According to PBEsol, TiMoCN (space group No. 156) (-1.2% equibiaxial strain in (10-10)) has an atomic volume of 9.9 Å³/atom.

According to CHGNet 0.3.0+D3(BJ) (machine-learned potential), beta-Zn2V2O7 (space group C2/m) (at 6 GPa) has an atomic volume of 11.7 Å³/atom. Measurements on Zn2V2O7 (C2/m) at ambient pressure find a volume of 12.71 Å³/atom (diffraction).